{"formula": "YMgGa", "sg": "No. 189", "xc": "DFT-PBE", "volume [Å³/atom]": 22.7, "measured": "volume = 22.47 Å³/atom (293 K, diffraction)"}
{"formula": "VMoBe4", "sg": "F-43m", "xc": "DFT-r2SCAN", "volume [Å³/atom]": 10.0}
{"formula": "RbMn2Te2", "sg": "Fmmm", "xc": "DFT-r2SCAN", "volume [Å³/atom]": 29.6}
{"formula": "Sr5P4", "sg": "No. 64", "xc": "DFT-r2SCAN", "volume [Å³/atom]": 27.9}